Computed values

Task: estimate the GGA-PBEsol result for YBaCuRuO5 (P4mm).
Answer: magnetic moment 0.0 μB per atom

Q: What does LDA give for FeO (#225)?
A: The magnetic moment is 2.0 μB per atom.

Task: estimate the r²SCAN result for Sr₂Co₂O₅ (#123) (spins ferromagnetic).
Answer: magnetic moment 0.6 μB per atom

Q: What does GGA-PBE give for T′-Nd₂CuO₄ (#139) (+3.6% shear strain between [100] and [001])?
A: The magnetic moment is 0.8 μB per atom.

Q: What does GGA-PBEsol give for CoCu (#221) (on the lattice of CoPd)?
A: The magnetic moment is 0.8 μB per atom.

Q: What does GGA-PBEsol give for Bi₂RuFeO₆ (#146) (+1% biaxial strain in the (0001) plane, other dimensions held)?
A: The magnetic moment is 0.4 μB per atom.

Q: What does GGA-PBE give for Ti₃Ni₅P₄ (#6)?
A: The magnetic moment is 0.0 μB per atom.

Q: What does revPBE give for CoNiSi (F-43m) (on the lattice of PtNiSi)?
A: The magnetic moment is 0.7 μB per atom.

Q: What does WC give for PtPdNi₄ (#166)?
A: The magnetic moment is 0.3 μB per atom.

Q: What does r²SCAN give for weberite-type Ag₂NiGaF₇?
A: The magnetic moment is 0.0 μB per atom.

Task: estimate the GGA-PBE result for NdBi₂O₄Br (#123).
Answer: magnetic moment 0.4 μB per atom

Q: What does GGA-PBE give for Ba2TiVO6 (P4/mmm)?
A: The magnetic moment is 0.1 μB per atom.

Measurements on unstrained CdCr2S4 (Fd-3m) find a saturation moment per atom of 0.8571 μB.
Task: estimate the r²SCAN result for spinel CdCr2S4 (Fd-3m) (+2.25% biaxial strain in the (001) plane).
Answer: magnetic moment 0.9 μB per atom

Task: estimate the GGA-PBE result for CdMnTi₂O₆ (#146) (+2.4% shear strain between [11-20] and [0001]).
Answer: magnetic moment 0.5 μB per atom

Q: What does GGA-PBE give for Ba₂HgFeS₄ (#123)?
A: The magnetic moment is 0.4 μB per atom.

Q: What does WC give for Mn₂NiCuSb₂ (#160)?
A: The magnetic moment is 1.4 μB per atom.

Q: What does GGA-PBE give for LiSr₃IrO₆ (#167) (+1% biaxial strain in the (0001) plane, other dimensions held)?
A: The magnetic moment is 0.2 μB per atom.

Task: estimate the GGA-PBE result for KYMo₂O₆ (#187) (on the lattice of KYMn2O6).
Answer: magnetic moment 0.2 μB per atom

Task: estimate the GGA-PBE result for Fe5Ni (P-6m2) (remark: doubtful).
Answer: magnetic moment 0.4 μB per atom

Task: estimate the r²SCAN result for MnTe (#119) (at 3 GPa).
Answer: magnetic moment 0.0 μB per atom

Q: What does LDA give for HfVO4 (Pmc21)?
A: The magnetic moment is 0.1 μB per atom.

Q: What does r²SCAN give for Ta4Co6RhCu (Cm)?
A: The magnetic moment is 0.7 μB per atom.

Q: What does PBE+U give for Cr3Ni9O16 (P-4m2)?
A: The magnetic moment is 0.2 μB per atom.

Task: estimate the GGA-PBEsol result for TiCrI₆ (#146).
Answer: magnetic moment 0.5 μB per atom

In experiments on FeCoMnNi (fcc, Fm-3m), the saturation moment per atom is 0.19 μB (as-cast, not at 0 K).
Task: estimate the WC result for FeCoMnNi (Pmmm).
Answer: magnetic moment 1.0 μB per atom

Task: estimate the RPBE result for CuNi₂O₄ (#227).
Answer: magnetic moment 0.1 μB per atom

Task: estimate the GGA-PBEsol result for Fe2PtPdNi4 (Pmmm) (-2% biaxial strain in the (001) plane).
Answer: magnetic moment 1.2 μB per atom

Task: estimate the LDA result for VSeTe (#164) (P-3m1 order with 10% unlike pairs).
Answer: magnetic moment 0.2 μB per atom

Task: estimate the PBE+D3(BJ) result for Mo₃ReS₄Se₄ (#156) (at 2 GPa).
Answer: magnetic moment 0.0 μB per atom

Q: What does GGA-PBEsol give for MnFeNi2 (Pmmm) (-1.2% biaxial strain in the (001) plane)?
A: The magnetic moment is 0.0 μB per atom.

Task: estimate the LDA result for WVSe₄ (#187) (-2.25% uniaxial strain along [1-100]).
Answer: magnetic moment 0.1 μB per atom

Task: estimate the GGA-PBE result for VCrSi₄ (#3).
Answer: magnetic moment 0.0 μB per atom